Benchmark for Er2Mn2O7 (Fd-3m)

Highest zone-center phonon (calculated without LO-TO splitting)
- calculated, r2SCAN+U: 718 cm⁻¹
- expt.: 596 cm⁻¹ (powder, Raman)

Lattice constant a
- calculated, PBE+U: 9.967 Å
- expt.: 9.888 Å
- expt.: 9.87 Å (powder, X-ray diffraction)
- expt.: 9.869 Å (powder)
- expt.: 9.875 Å

Volume
- calculated, PBE+U: 11.25 Å³/atom
- calculated, r2SCAN+U: 10.84 Å³/atom
- calculated, r2SCAN meta-GGA: 10.8 Å³/atom
- expt.: 10.94 Å³/atom (diffraction)